{"formula": "ordered HfSe0.75S1.25", "sg": "Cm", "xc": "PBE+D3(BJ)", "volume [Å3/atom]": 22.8}
{"formula": "Ga5P4As", "sg": "R3m", "xc": "PET-OMAD-S+D3(BJ) (machine-learned potential)", "volume [Å3/atom]": 20.0}
{"formula": "wurtzite MgO", "sg": "P63mc", "xc": "r2SCAN+D4", "volume [Å3/atom]": 11.7, "observed": "MgO (Fm-3m): volume 9.35 Å³/atom (300 K, diffraction)"}
{"formula": "HfNb2VO8", "sg": "P2/m", "xc": "PET-OMat-S (machine-learned potential)", "volume [Å3/atom]": 12.3}
{"formula": "PbSnSe2", "sg": "R-3m", "xc": "optB88-vdW", "volume [Å3/atom]": 30.0}
{"formula": "CdHgBe2S4", "sg": "P3m1", "xc": "r²SCAN", "volume [Å3/atom]": 19.7}
{"formula": "ordered InAs0.5P0.5", "sg": "P-4m2", "xc": "GGA-PBE", "volume [Å3/atom]": 28.0}
{"formula": "HfZrP2Cl2", "sg": "Pm", "xc": "PBE+D3(BJ)", "volume [Å3/atom]": 22.8}
{"formula": "CV2", "sg": "P-3m1", "xc": "GGA-PBEsol", "volume [Å3/atom]": 10.7, "observed": "CV2 (Pbcn): volume 10.99 Å³/atom (diffraction)"}
{"formula": "spinel magnesium gallium oxide", "sg": "Fd-3m", "xc": "PW91", "volume [Å3/atom]": 10.9}
{"formula": "Ag3In", "sg": "C2/m", "xc": "PET-OMat-S (machine-learned potential)", "volume [Å3/atom]": 19.3, "observed": "Ag3In (Pm-3m): volume 17.79 Å³/atom (diffraction)"}
{"formula": "Ba2ScTaO6", "sg": "P4/mmm", "xc": "MACE-MPA-0 (machine-learned potential)", "volume [Å3/atom]": 14.5}